Simulation summary

We ran GGA-PBEsol on YScInN3 (C2/m) (C2/m order with 71% unlike pairs) and found that its E − E(C2/m order, 57% unlike pairs) is 12.53 meV atom⁻¹.

We ran rev-vdW-DF2 on a sheet of WAsBr (+2% biaxial strain in its plane) and found that its strain energy is 8.654 meV atom⁻¹ and its average in-plane stress σ2D (+ tensile, − compressive) is 2.148 N/m.

We ran GGA-PBE on ScGaO3 (R3c) (under biaxial strain of +2% in the (0001) plane, other dimensions fixed) (remark: doubtful) and found that its strain energy is 11.29 meV atom⁻¹.

We ran GFN1-xTB (tight binding) on a 2D sheet of moly disulfide (uniaxially strained by +2% along a shortest lattice vector) and found that its strain energy is 2.902 meV atom⁻¹ and its σ2D (uniaxial, tensile positive) is 1.460 N/m.

When FeB4 (Pnnm) (-3% biaxial strain in the (010) plane) is calculated with PET-OMAD-S (machine-learned potential), the strain energy is 21.18 meV atom⁻¹ and the mean in-plane stress (negative in compression) is -17.22 GPa.

We ran GGA-PBE on Mn6Pt5Cu (Pmmm) (-0.8% isotropic strain within the (010) plane) and found that its longest Pt bond length in the first coordination shell is 3.008 Å.

When wurtzite CdS (P63mc) (+1% biaxial strain in the (0001) plane) is calculated with GGA-PBEsol, the strain energy is 1.209 meV atom⁻¹ and the mean in-plane stress (negative in compression) is 0.943 GPa.

When a sheet of PbO (+1% biaxial strain in its plane) is calculated with DFT-LDA, the strain energy is 0.950 meV atom⁻¹.

We ran SevenNet-l3i5 (machine-learned potential) on lead(II) zirconate (Pm-3m) (P = 5 GPa) and found that its volume is 14.5 Å³/atom. In the lab, PbZrO3 (Pbam) at ambient pressure shows a volume of 14.25 Å³/atom (300 K, diffraction).

When Ga5AlN6 (P3m1) is calculated with r2SCAN+rVV10, the theoretical band gap Eg is 2.62 eV.

When TaSi2C3 (P3m1) (uniaxial [0001] strain of +3%) is calculated with PET-OMAD-S (machine-learned potential), the strain energy is 11.80 meV atom⁻¹ and the σ (uniaxial, tension positive) is 10.86 GPa.

When WTiCSi (R3m) is calculated with PBE+rVV10L (remark: doubtful: it includes the strain energy of another functional's geometry), the E_f is -0.37 eV atom⁻¹.